Simulation summary

KNa2YCl6 (space group No. 146) / HSE06 / lattice constant a 7.153 Å / cell parameter along the c axis 19.51 Å / crystal density 2.228 g cm⁻³ / mean nearest-neighbor separation 2.718 Å / average distance from Cl to its 4 nearest neighbors 2.880 Å
Li2Ti6O13 (space group No. 12) / r2SCAN / lattice constant a 15.39 Å / b 3.752 Å / cell parameter along the c axis 9.166 Å / lattice angle β of the conventional cell 99.39 degrees; vs experiment: a = 15.306, b = 3.747, c = 9.14 Å (powder, on the paper's own axes)
ScHf2N3 (space group No. 164) / r2SCAN / lattice constant a 3.193 Å / cell parameter along the c axis 7.817 Å
pyrite-type PdSe2, In(Pd) center, 1 in 8 / r2SCAN / lattice constant a 6.304 Å / average distance from the dopant site to its 6 nearest neighbors 2.799 Å / ΔV/V (per-atom volumes) 3.243 %